crystal & space group & system & lab value & functional & remark & result \\
\hline
TiAl (titanium aluminide) & P-6m2, hexagonal & -3% biaxial strain parallel to (0001) & - & MACE-MPA-0 (machine-learned potential) & - & lowest optical phonon at the zone centre (negative if imaginary) 159.3 cm⁻¹ \\
ZrGeO4 (zirconium germanate) & P-4m2, tetragonal & - & - & rigid-ion Morse (force field) & - & lowest optical phonon at the zone centre (negative if imaginary) -163.7 cm⁻¹ \\
Si11Sn & P3m1, trigonal & - & - & GFN1-xTB (tight binding) & - & lowest optical phonon at the zone centre (negative if imaginary) 39.41 cm⁻¹ \\
MoS2 (molybdenum disulfide) & - & 2D slab, biaxially strained in plane by +1.2% & - & RPBE & - & lowest optical phonon at the zone centre (negative if imaginary) 265.7 cm⁻¹ \\
NbMo3 & R-3m & - & - & PBEsol & - & lowest optical phonon at the zone centre (negative if imaginary) 162.1 cm⁻¹ \\
BiS3Sb & R3m, rhombohedral & - & - & PBE+D3(BJ) & - & lowest optical phonon at the zone centre (negative if imaginary) 49.07 cm⁻¹ \\
Fe7Ni & C2/m, monoclinic & - & - & PET-OMat-S (machine-learned potential) & - & lowest optical phonon at the zone centre (negative if imaginary) 89.58 cm⁻¹ \\
ordered ZnS0.625Se0.375 & P3m1, trigonal & - & - & PET-OMat-S (machine-learned potential) & - & lowest optical phonon at the zone centre (negative if imaginary) 28.98 cm⁻¹ \\
w-BN & P63mc & - & - & PBEsol & - & lowest optical phonon at the zone centre (negative if imaginary) 468.6 cm⁻¹ \\
β-zirconium nitride chloride & - & at p = 3 GPa & ZrNCl (R-3m) at ambient pressure: electronic permittivity 5 (in the basal plane, optical reflectivity) & PBE+D3(BJ) & - & lowest optical phonon at the zone centre (negative if imaginary) 130.9 cm⁻¹; mean electronic relative permittivity 5.919; long-wavelength refractive index (mean over directions) 2.433; birefringence (extraordinary less ordinary index) -0.404 \\
Sn2SSe & P4/mmm & on the lattice of Cd2SSe & - & PBEsol & - & lowest optical phonon at the zone centre (negative if imaginary) 47.17 cm⁻¹ \\
ordered Sc0.75Al0.25N & Cmmm, orthorhombic & - & - & r2SCAN & - & lowest optical phonon at the zone centre (negative if imaginary) 182.3 cm⁻¹ \\
ordered Ti1.5Zr0.5NbN3 & P3m1, trigonal & - & - & PET-OMat-S (machine-learned potential) & - & lowest optical phonon at the zone centre (negative if imaginary) 92.14 cm⁻¹ \\
AgCuSn2 & P3m1, trigonal & - & - & PBEsol & - & lowest optical phonon at the zone centre (negative if imaginary) 31.63 cm⁻¹ \\
K2GeF6 (potassium hexafluorogermanate) & P-3m1, trigonal & -0.75% [0001] uniaxial strain & unstrained K2GeF6 (P-3m1): refractive index 1.383 (single crystal, at 589 nm, in the basal plane) & PBEsol & - & lowest optical phonon at the zone centre (negative if imaginary) 73.99 cm⁻¹; mean electronic relative permittivity 2.108; long-wavelength refractive index (mean over directions) 1.452; birefringence (extraordinary less ordinary index) -0.015 \\
AgInTe2 (silver indium telluride) & R3m, rhombohedral & - & - & PET-MAD-S 1.6 (machine-learned potential) & - & lowest optical phonon at the zone centre (negative if imaginary) 26.94 cm⁻¹ \\
CoGa5Y & P4/mmm, tetragonal & at p = 1.5 GPa & - & PET-MAD-S 1.6 (machine-learned potential) & - & lowest optical phonon at the zone centre (negative if imaginary) 85.39 cm⁻¹ \\
ordered Ge0.5Sn0.5AlO3 & R3, rhombohedral & - & - & MACE-MPA-0 (machine-learned potential) & - & lowest optical phonon at the zone centre (negative if imaginary) 108.9 cm⁻¹ \\
Ge5C3 & P-43m & +2% uniaxial strain along [001], other dimensions held & - & GFN1-xTB (tight binding) & - & lowest optical phonon at the zone centre (negative if imaginary) 114.6 cm⁻¹ \\
AuGaSSe & R3m, rhombohedral & - & - & SevenNet-l3i5 (machine-learned potential) & - & lowest optical phonon at the zone centre (negative if imaginary) -72.37 cm⁻¹ \\
HfMg2O6Si & R3, rhombohedral & - & - & PBE & - & lowest optical phonon at the zone centre (negative if imaginary) 174.7 cm⁻¹ \\
ilmenite zinc metastannate & - & +3% equibiaxial strain in (0001), other strain components zero & - & PBEsol & - & lowest optical phonon at the zone centre (negative if imaginary) 88.50 cm⁻¹ \\
Cd2SiO4 (cadmium orthosilicate) & I4/mmm, tetragonal & - & - & PBE & - & lowest optical phonon at the zone centre (negative if imaginary) 93.52 cm⁻¹; mean electronic relative permittivity 5.084 \\
BiFeMoP & P3m1, trigonal & - & - & MACE-MPA-0 (machine-learned potential) & - & lowest optical phonon at the zone centre (negative if imaginary) 76.86 cm⁻¹ \\
As2Ru2Sr & I4/mmm, tetragonal & -3% [100] uniaxial strain & - & SevenNet-0 (machine-learned potential) & - & lowest optical phonon at the zone centre (negative if imaginary) 50.47 cm⁻¹ \\
zinc-blende cadmium telluride & F-43m, cubic & +1% [111] uniaxial strain & - & PBE & - & lowest optical phonon at the zone centre (negative if imaginary) 128.2 cm⁻¹ \\
cubic lead hafnate & - & - & - & CHGNet 0.3.0 (machine-learned potential) & - & lowest optical phonon at the zone centre (negative if imaginary) -137.7 cm⁻¹ \\
Al2Ga2Sr & P-3m1, trigonal & - & - & PET-MAD-S 1.6 (machine-learned potential) & - & lowest optical phonon at the zone centre (negative if imaginary) 89.03 cm⁻¹ \\
Hf3N4V & Pm-3m, cubic & - & - & PBEsol & doubtful & lowest optical phonon at the zone centre (negative if imaginary) 135.5 cm⁻¹ \\
KTaO3 & Pm-3m & +2.4% biaxial strain in the (111) plane & - & MACE-MPA-0 (machine-learned potential) & - & lowest optical phonon at the zone centre (negative if imaginary) -145.4 cm⁻¹ \\
ordered Hf0.5Zr0.5N & P4/mmm, tetragonal & -2% biaxial strain parallel to (001) & - & PBEsol & - & lowest optical phonon at the zone centre (negative if imaginary) 181.8 cm⁻¹ \\
HfO2 (hafnium oxide) & P4_2/nmc, tetragonal & uniaxial ε_[100] = +1.6%, ε⊥ = 0 & unstrained HfO2 (phase not stated): electronic permittivity 4 (from refractive index squared), refractive index 1.95 (infrared) & r2SCAN & - & lowest optical phonon at the zone centre (negative if imaginary) -62.32 cm⁻¹; mean electronic relative permittivity 4.729; long-wavelength refractive index (mean over directions) 2.175 \\